Calculated properties

α-trisilicon tetranitride by HSE => calculated smallest direct gap 6.204 eV [experiment: optical gap = 5.6 eV (powder, diffuse reflectance edge)]
Mg2CdSe2Te (space group Cmc21) by DSH => calculated smallest direct gap 3.388 eV
Zn₃Hg₂S₄Se (space group Imm2) by r2SCAN+rVV10 => calculated smallest direct gap 0.894 eV
Mg2CuAlSe4 (space group I-42m), -1.5% biaxial strain in the (100) plane by HSE => calculated smallest direct gap 2.746 eV, energy relative to the unstrained cell 2.128 meV/atom, mean in-plane stress, positive in tension -0.952 GPa
Cs4OBrI (space group I4mm) by DD-RSH-CAM => calculated smallest direct gap 3.817 eV
Zn₂HgSSe₂ (space group P3m1) by HSE => calculated smallest direct gap 1.016 eV, hole mass (harmonic mean over directions) 0.280 m_e
NaGeH₃ (sodium germyl) (space group R3m) by HLE17 => calculated smallest direct gap 3.541 eV
cesium copper bismuth chloride (CsCu₂BiCl₆) (space group R3̄), at 1 GPa by DD-RSH-CAM => calculated smallest direct gap 5.719 eV
Ge₅SSe₃Te (space group R3m) by GW (G0W0 from r2SCAN) => calculated smallest direct gap 0.714 eV
ScAlN2 (space group P4/mmm), at 4 GPa by GGA-PBEsol => calculated smallest direct gap 0.564 eV
B₃PSb₂ (space group P3m1) by DFT-LDA => calculated smallest direct gap 1.233 eV
ZnSr₂O₂Cl₂ (space group I4/mmm) by HISS => calculated smallest direct gap 5.743 eV, hole mass (harmonic mean over directions) 0.667 m_e, shear modulus (Hill average) 36.80 GPa, Young's modulus (Hill average) 92.54 GPa, elastic constant C11 138.8 GPa, elastic constant C12 86.75 GPa
Pb2Cd2SSe3 (space group Pm), +3.6% shear strain between [001] and [010] by vdW-DF-cx => calculated smallest direct gap 0.551 eV
Ca2LaNbO6 (space group R-3) by GGA-PBEsol => calculated smallest direct gap 3.687 eV
Al₂BAs₂Sb (space group Imm2), on the lattice of Ga2BAs2Sb by HSE => calculated smallest direct gap 2.075 eV
HfBaP₂O₈ (space group C2/m), -0.75% uniaxial strain along [001] by GLLB-SC => calculated smallest direct gap 8.470 eV
indium gallium aluminum oxide (InGaAl₂O₆) (space group R3̄), -1% uniaxial strain along [0001] by r²SCAN => calculated smallest direct gap 4.209 eV
mercury molybdenum nitride (Hg₃MoN₄) (space group Pmn2₁) by HISS => calculated smallest direct gap 1.790 eV, hole mass (harmonic mean over directions) 1.129 m_e
strontium silver phosphide (SrAgP) (space group P6₃/mmc), on the lattice of BaAgP by HSEsol => calculated smallest direct gap 0.339 eV
GaAg₂BSe₄ (space group I4̄) by HSE => calculated smallest direct gap 1.936 eV
SrZn2As2 (space group I4/mmm) by sX-LDA => calculated smallest direct gap 1.032 eV
SrLiNaSiO₄ (space group I4̄), -3% biaxial strain in the (001) plane by B1WC => calculated smallest direct gap 6.536 eV
Lu2SSeH2 (space group P-3m1) by HISS+SOC => calculated smallest direct gap 3.183 eV
magnesium zinc oxide (MgZnO₂) (space group P4/mmm), -0.5% uniaxial strain along [110] by GW (G0W0 from r2SCAN) => calculated smallest direct gap 5.060 eV [experiment: MgZnO2 (alloy, P63mc): band gap = 4.5 eV (film)]